{"compound": "B1 cadmium sulfide", "method": "PBE", "bulk modulus [GPa]": 73, "expt.": "CdS (P63mc): bulk modulus 61.5 GPa"}
{"compound": "In₂AlSb₂As", "space_group": "#156", "method": "PET-OMat-S (machine-learned potential)", "bulk modulus [GPa]": 44}
{"compound": "AlBNSb", "space_group": "#187", "method": "PBE+D3(BJ)", "bulk modulus [GPa]": 70}
{"compound": "germanium-I", "method": "GFN1-xTB (tight binding)", "bulk modulus [GPa]": 69, "expt.": "bulk modulus 76 GPa (isotropic aggregate from single-crystal elastic data)"}
{"compound": "Y₂Tl₅In", "space_group": "#139", "method": "PBE", "bulk modulus [GPa]": 48}
{"compound": "wurtzite SiGe", "space_group": "#186", "method": "PBE", "bulk modulus [GPa]": 74}
{"compound": "Ni₆GaSn", "space_group": "#187", "method": "SevenNet-l3i5 (machine-learned potential)", "bulk modulus [GPa]": 173}
{"compound": "B1 niobium carbide", "method": "PBE", "bulk modulus [GPa]": 302, "expt.": "bulk modulus 311 GPa (NaCl type)"}
{"compound": "Al₃PAs₂", "space_group": "#156", "method": "PBE", "bulk modulus [GPa]": 72}
{"compound": "fluorite-type scandium dihydride", "method": "r2SCAN", "bulk modulus [GPa]": 102, "expt.": "bulk modulus 114 GPa"}
{"compound": "cubic lithium bismuthide", "method": "PET-OMat-S (machine-learned potential)", "bulk modulus [GPa]": 27}
{"compound": "B2NP", "space_group": "P-6m2", "method": "rVV10", "bulk modulus [GPa]": 88}
{"compound": "Pt", "space_group": "Fm-3m", "method": "revPBE", "bulk modulus [GPa]": 237, "expt.": "bulk modulus 278 GPa (compressibility)"}
{"compound": "TaHfC2", "space_group": "P-6m2", "method": "PET-OMAD-S (machine-learned potential)", "bulk modulus [GPa]": 264}
{"compound": "MnFeCo", "space_group": "#42", "method": "MEAM (force field)", "bulk modulus [GPa]": 175}
{"compound": "CdAl2Se4", "space_group": "Fd-3m", "method": "r2SCAN", "bulk modulus [GPa]": 72, "expt.": "CdAl2Se4 (tetragonal, chalcopyrite type, I-4): bulk modulus 52.1 GPa (80 K, Birch-Murnaghan fit)"}
{"compound": "LiAg5Pb2", "space_group": "Pm", "method": "PET-MAD-S 1.6 (machine-learned potential)", "bulk modulus [GPa]": 59}
{"compound": "Cu3Au-type PdCu₃", "method": "PET-OMAD-S (machine-learned potential)", "bulk modulus [GPa]": 165}
{"compound": "ZrTiN₂", "space_group": "#123", "method": "PBE", "bulk modulus [GPa]": 256}
{"compound": "In₄PN₃", "space_group": "#215", "method": "MACE-MPA-0 (machine-learned potential)", "bulk modulus [GPa]": 108}
{"compound": "9R-zinc sulfide", "space_group": "#160", "method": "PBEsol", "bulk modulus [GPa]": 79, "expt.": "ZnS (phase not stated): bulk modulus 80.41 GPa (273 K)"}
{"compound": "YTe", "space_group": "P-6m2", "method": "PET-OMAD-S (machine-learned potential)", "bulk modulus [GPa]": 64, "expt.": "YTe (Fm-3m): bulk modulus 67 GPa (powder, high-pressure energy-dispersive XRD)"}
{"compound": "HfWO₄", "space_group": "#4", "method": "PET-MAD-S 1.6 (machine-learned potential)", "bulk modulus [GPa]": 202}
{"compound": "nickel", "space_group": "#225", "method": "LDA", "bulk modulus [GPa]": 254, "expt.": "bulk modulus 186 GPa"}
{"compound": "Zr₄Ir₇Co", "space_group": "#12", "method": "PET-OMat-S (machine-learned potential)", "bulk modulus [GPa]": 231}
{"compound": "Bi₂TiAlO₆", "space_group": "#123", "method": "MACE-MPA-0 (machine-learned potential)", "bulk modulus [GPa]": 159}
{"compound": "Hf3TiAl2C2", "space_group": "P3m1", "method": "PET-MAD-S 1.6 (machine-learned potential)", "bulk modulus [GPa]": 132}
{"compound": "Sc₂In₂YAlN₆", "space_group": "#8", "method": "PET-OMat-S (machine-learned potential)", "bulk modulus [GPa]": 126}
{"compound": "Cu₂GaAl₃", "space_group": "#47", "method": "PET-OMat-S (machine-learned potential)", "bulk modulus [GPa]": 82}
{"compound": "CaPdBr₆", "space_group": "#148", "method": "RPBE", "bulk modulus [GPa]": 21}
{"compound": "Sc₅Ga₂N₇", "space_group": "#166", "method": "MACE-MPA-0 (machine-learned potential)", "bulk modulus [GPa]": 203}
{"compound": "SrCo₂", "space_group": "#227", "method": "PET-OMat-S (machine-learned potential)", "bulk modulus [GPa]": 68}